First-principles data

tetragonal AlAuI4 (I-4, #82)
functional: DD-RSH-CAM
calculated lowest direct bandgap: 4.457 eV

MgCdSe2 (R3m)
functional: HISS+SOC
calculated lowest direct bandgap: 2.422 eV

K2Li3I5 (C2/m), +3.6% shear strain between [001] and [010]
functional: DD-RSH-CAM+SOC
calculated lowest direct bandgap: 5.812 eV

tetragonal ordered Mg0.8Zn0.2O (I4/m, #87)
functional: DFT-HSE06
calculated lowest direct bandgap: 5.729 eV

RaBi2O6 (P-31m)
functional: DFT-r2SCAN
calculated lowest direct bandgap: 1.845 eV

scheelite-type ZrGeO4
functional: DSH
calculated lowest direct bandgap: 7.202 eV

trigonal Al3PAs2 (P3m1, #156), under biaxial strain of +1.6% in the (0001) plane
functional: DD-r2SCANH
calculated lowest direct bandgap: 2.986 eV

rhombohedral ordered In0.6Al0.4P0.8Sb0.2 (R3m, #160), under biaxial strain of +4.5% in the (0001) plane
functional: mBEEF
remark: doubtful: the gap is so narrow that the bands may be crossed or inverted
calculated lowest direct bandgap: 0.069 eV

NaZnCl3 (R-3)
functional: PBEsol+U+SOC
calculated lowest direct bandgap: 4.199 eV

tetragonal BiScO2I2 (P4mm, #99), at the lattice parameters of YBiO2I2
functional: HSE06+D3(BJ)
calculated lowest direct bandgap: 2.975 eV

triclinic ordered YAl0.5In0.5Cl4 (P-1, #2)
functional: DSH
calculated lowest direct bandgap: 4.242 eV

SrCaNI (R3m), on the lattice of SrCaNBr
functional: RS-DDH
calculated lowest direct bandgap: 3.181 eV

tetragonal ordered Sc0.5Al0.5N (P-4m2, #115), under biaxial strain of +2% in the (001) plane
functional: SCAN
calculated lowest direct bandgap: 3.243 eV

Rb2Mg2PAs (P4mm)
functional: DFT (LDA)
calculated lowest direct bandgap: 1.105 eV

rhombohedral ZrSi2N4 (R3m, #160), at the lattice parameters of ZrGe2N4
functional: mBJ
calculated lowest direct bandgap: 2.789 eV

rhombohedral B4N2PAs (R3m, #160), +2.4% uniaxial deformation along [11-20], cell otherwise fixed
functional: DFT-HSE06
calculated lowest direct bandgap: 1.340 eV
ΔE vs. the undeformed cell: 5.926 meV atom⁻¹
uniaxial stress (tension positive): 8.381 GPa

orthorhombic KCO2H (Cmcm, #63)
functional: B3PW91
calculated lowest direct bandgap: 6.379 eV

orthorhombic ordered Zn0.75Cd0.25S (Amm2, #38)
functional: DFT-HSE06
calculated lowest direct bandgap: 2.922 eV
measured: Zn0.75Cd0.25S (alloy, P63mc): band gap = 3.2 eV (film, optical absorption)

cuprite Cu2O, under biaxial strain of +1% in the (110) plane
functional: PBE0
calculated lowest direct bandgap: 2.784 eV
measured: unstrained Cu2O (Pn-3m): band gap = 2.0 eV (0 K)

hexagonal NaBC (P63/mmc, #194), under biaxial strain of +3% in the (0001) plane
functional: DFT-HSE06
calculated lowest direct bandgap: 1.956 eV

orthorhombic ordered Sc0.4Ga0.6N (Imm2, #44), at the lattice parameters of Sc2Al3N5
functional: TASK
calculated lowest direct bandgap: 3.616 eV

monoclinic ordered CdSiP0.5Sb0.5As (C2, #5), +1% uniaxial deformation along [010]
functional: r2SCAN0
calculated lowest direct bandgap: 2.093 eV
ΔE vs. the undeformed cell: 0.551 meV atom⁻¹
uniaxial stress (tension positive): 0.731 GPa

orthorhombic Al3B2As5 (Imm2, #44)
functional: DFT-HSE06
calculated lowest direct bandgap: 1.492 eV

fluorite-type HgF2
functional: HSE06+D3(BJ)
calculated lowest direct bandgap: 2.859 eV

triclinic CuAg2SbO4 (P1, #1), at the lattice parameters of Ag2CuAsO4
functional: DFT-HSE06
remark: doubtful
calculated lowest direct bandgap: 1.040 eV

monoclinic ZnMg2O3 (C2/c, #15)
functional: optB86b-vdW
calculated lowest direct bandgap: 3.062 eV

LaAgOS (P4/nmm)
functional: DFT-r2SCAN
calculated lowest direct bandgap: 1.771 eV

orthorhombic GaIn2Sb3 (Imm2, #44)
functional: M06-SX
calculated lowest direct bandgap: 0.428 eV

rhombohedral ordered Mg0.5Cd0.5S (R3m, #160), +1% uniaxial deformation along [0001], cell otherwise fixed
functional: B1WC
calculated lowest direct bandgap: 2.808 eV

MgCd2HgS4 (I-42m), -0.5% biaxial strain in the (001) plane
functional: DFT-r2SCAN
calculated lowest direct bandgap: 1.634 eV

rhombohedral CdBe3S3Se (R3m, #160), at the lattice parameters of Be3ZnS3Se
functional: DFT-HSE06
calculated lowest direct bandgap: 2.401 eV

rhombohedral ZrTeHI (R3m, #160)
functional: HSE06+D3
calculated lowest direct bandgap: 2.425 eV